DFT results

compound  space group  system  functional  remark  result  experimental value
MnSnSe3  #146  +2% uniaxial strain along [0001], other dimensions held  DFT-PBEsol  -  electronic density of states near the Fermi level (within about 0.2 eV) 0.408 states/eV per atom; spin polarization near EF 8.98 %; max. atomic spin moment ms 3.932 μB  -
Nb2Ge3C5  R3m  -  revPBE  -  electronic density of states near the Fermi level (within about 0.2 eV) 0.362 states/eV per atom  -
TaVS5  #107  at 2 GPa  DFT (LDA)  -  electronic density of states near the Fermi level (within about 0.2 eV) 0.529 states/eV per atom  -
GeSc2Se2Te2  -  free-standing 2D crystal, +1% biaxial strain in its plane  DFT (LDA)  -  electronic density of states near the Fermi level (within about 0.2 eV) 0.289 states/eV per atom  -
hcp Hf  #194  -  DFT (r2SCAN)  -  electronic density of states near the Fermi level (within about 0.2 eV) 0.720 states/eV per atom  -
NbTiO4  I-4m2  -  DFT-PBE  -  electronic density of states near the Fermi level (within about 0.2 eV) 0.588 states/eV per atom; spin polarization near EF 73.48 %; max. atomic spin moment ms 0.460 μB  -
TaC  #225  on the lattice of PaC  WC  -  electronic density of states near the Fermi level (within about 0.2 eV) 0.505 states/eV per atom; Fermi velocity averaged over the Fermi surface 6.763 10⁵ m/s  -
MnZn  #221  on the lattice of AgZn  DFT-PBEsol  -  electronic density of states near the Fermi level (within about 0.2 eV) 0.816 states/eV per atom; Fermi velocity averaged over the Fermi surface 3.614 10⁵ m/s; spin polarization near EF -49.33 %; max. atomic spin moment ms 3.488 μB  unstrained Mn0.50Zn0.50 (alloy, β1, CsCl type, Pm-3m): ordered moment 3.4 μB (for Mn, canted, total Mn moment, neutron diffraction)
La2Co3Cu3  #47  +1.2% biaxial strain in the (001) plane  RPBE  doubtful  electronic density of states near the Fermi level (within about 0.2 eV) 0.661 states/eV per atom  -
B2 MgAu  -  -  DFT (r2SCAN)  -  electronic density of states near the Fermi level (within about 0.2 eV) 0.268 states/eV per atom; Fermi velocity averaged over the Fermi surface 14.07 10⁵ m/s; G_Hill 33.23 GPa; Young's modulus E in the Hill approximation 89.12 GPa; elastic stiffness constant C11 112.9 GPa; elastic stiffness constant C12 83.51 GPa  -
Ta2CrC3  #71  +2% biaxial strain in the (001) plane, other dimensions held  DFT-PBEsol  -  electronic density of states near the Fermi level (within about 0.2 eV) 0.347 states/eV per atom; spin polarization near EF 12.98 %; max. atomic spin moment ms 2.150 μB; energy difference ΔE with respect to the unstrained lattice 18.42 meV atom⁻¹; average in-plane stress (tensile positive) 13.86 GPa  -
rutile CrO2  #136  -2.4% biaxial strain in the (110) plane, other dimensions held  DFT-PBE  -  electronic density of states near the Fermi level (within about 0.2 eV) 0.224 states/eV per atom; spin polarization near EF 100 %; max. atomic spin moment ms 2.217 μB  -
InNbP2Br2  #10  -  PBE+D3(BJ)  doubtful  electronic density of states near the Fermi level (within about 0.2 eV) 0.494 states/eV per atom  -
WReS4  P-6m2  on the lattice of WReSe4  rSCAN  -  electronic density of states near the Fermi level (within about 0.2 eV) 0.386 states/eV per atom  -
rhombohedral Bi  -  at 6 GPa  r²SCAN+rVV10  doubtful  electronic density of states near the Fermi level (within about 0.2 eV) 0.050 states/eV per atom  -
RhCu  #51  -  DFT-PBE  -  electronic density of states near the Fermi level (within about 0.2 eV) 1.247 states/eV per atom; Fermi velocity averaged over the Fermi surface 2.636 10⁵ m/s; spin polarization near EF -13.98 %; G_Hill 58.53 GPa; Young's modulus E in the Hill approximation 158.4 GPa; max. atomic spin moment ms 0.664 μB  -
CoPd  #187  -  DFT-PBEsol  -  electronic density of states near the Fermi level (within about 0.2 eV) 0.997 states/eV per atom; Fermi velocity averaged over the Fermi surface 3.440 10⁵ m/s; spin polarization near EF -73.05 %; max. atomic spin moment ms 1.944 μB  CoPd (alloy, Fm-3m): ordered moment 2 μB (for Co, neutron diffuse scattering)
delta-AuSn  #194  -2% uniaxial strain along [11-20]  LAK  -  electronic density of states near the Fermi level (within about 0.2 eV) 0.335 states/eV per atom; Fermi velocity averaged over the Fermi surface 11.53 10⁵ m/s; uniaxial stress (tension positive) -0.538 GPa  -
NaCuHBr2  #47  at 5 GPa  DFT (LDA)  -  electronic density of states near the Fermi level (within about 0.2 eV) 0.233 states/eV per atom  -
FeCoPtNi  Pmmm  at 3 GPa  DFT-PBE  -  electronic density of states near the Fermi level (within about 0.2 eV) 0.669 states/eV per atom; spin polarization near EF -51.21 %; max. atomic spin moment ms 2.872 μB  -
CdSnP2  #160  -  DFT-PBE  -  electronic density of states near the Fermi level (within about 0.2 eV) 0.124 states/eV per atom  -
GeHfCSn  P3m1  -  DFT-PBE  -  electronic density of states near the Fermi level (within about 0.2 eV) 0.483 states/eV per atom; Fermi velocity averaged over the Fermi surface 3.708 10⁵ m/s  -
TaHfC2  #187  -  WC  -  electronic density of states near the Fermi level (within about 0.2 eV) 0.285 states/eV per atom; Fermi velocity averaged over the Fermi surface 6.097 10⁵ m/s  -
MnCr2CoGe2  #156  -  vdW-DF-cx  not the ground state  electronic density of states near the Fermi level (within about 0.2 eV) 0.881 states/eV per atom; spin polarization near EF 15.43 %; max. atomic spin moment ms 2.187 μB  -
Ti2CN  #25  -  rSCAN  -  electronic density of states near the Fermi level (within about 0.2 eV) 0.655 states/eV per atom; Fermi velocity averaged over the Fermi surface 2.503 10⁵ m/s  -
PdNiSi2  #11  +0.5% biaxial strain in the (001) plane  DFT-PBEsol  -  electronic density of states near the Fermi level (within about 0.2 eV) 0.318 states/eV per atom; energy difference ΔE with respect to the unstrained lattice 0.390 meV atom⁻¹; average in-plane stress (tensile positive) 1.111 GPa  -
MnO2  Pnnm  -  DFT-PBEsol  -  electronic density of states near the Fermi level (within about 0.2 eV) 0.236 states/eV per atom; max. atomic spin moment ms 2.423 μB  MnO2 (P42/mnm): ordered moment 2.34 μB (for Mn)
CuAlGaSe4  #82  -  DFT (r2SCAN)  -  electronic density of states near the Fermi level (within about 0.2 eV) 0.780 states/eV per atom  -
Cu3HgC  #221  +2.4% biaxial strain in the (001) plane, other dimensions held  DFT (r2SCAN)  -  electronic density of states near the Fermi level (within about 0.2 eV) 0.309 states/eV per atom  -
Li2AuSn  #216  on the lattice of Li2AuGe  DFT-PBEsol  -  electronic density of states near the Fermi level (within about 0.2 eV) 0.220 states/eV per atom; Fermi velocity averaged over the Fermi surface 11.42 10⁵ m/s; G_Hill 34.85 GPa; Young's modulus E in the Hill approximation 95.73 GPa; elastic stiffness constant C11 142.7 GPa; elastic stiffness constant C12 117.7 GPa  -
LiInSnSb2  #115  -  DFT-PBE  -  electronic density of states near the Fermi level (within about 0.2 eV) 0.409 states/eV per atom  -
hexagonal MoP  -  -0.8% uniaxial strain along [0001]  DFT (r2SCAN)  -  electronic density of states near the Fermi level (within about 0.2 eV) 0.388 states/eV per atom; Fermi velocity averaged over the Fermi surface 6.192 10⁵ m/s; energy difference ΔE with respect to the unstrained lattice 1.237 meV atom⁻¹; uniaxial stress (tension positive) -3.365 GPa  -